First-principles data

- orthorhombic MoVN₂ (Pmm2, #25): DFT-PBE formation energy per atom -0.75 eV atom⁻¹
- InGaN2 (R-3m): DFT-HSE06 theoretical smallest direct gap 1.871 eV [measured: In0.5Ga0.5N (alloy, wurtzite, P63mc): band gap 1.75 eV (film, 295 K, optical absorption)]
- tetragonal LiFePO₄ (I4̄, #82), FM: HSEsol magnetization M 0.57 μB per atom [measured: LiFePO4 (orthorhombic olivine, Pnma): saturation moment per atom 0.6286 μB (single crystal, in a saturating field, 5 K, pulsed-field magnetization)]
- Sn4Ge3C3 (Imm2): DFT-PBEsol V/N 20.2 Å3/atom
- ScTaB2 (Pmn21), +0.75% biaxial strain in the (010) plane: DFT (LDA) electronic DOS in a window of about ±0.2 eV centered on the Fermi energy 0.524 states/eV per atom
- orthorhombic CaCdS₂O₈ (Amm2, #38): DFT (LDA) theoretical bandgap energy 3.40 eV
- tetragonal Lu₂ScAlO₆ (I4/m, #87), at 4 GPa: TASK theoretical bandgap energy 5.18 eV
- orthorhombic KLaCrO₄ (Cmmm, #65), 67% unlike-species pairs, Amm2 ordering: DFT-PBEsol magnetization M 0.29 μB per atom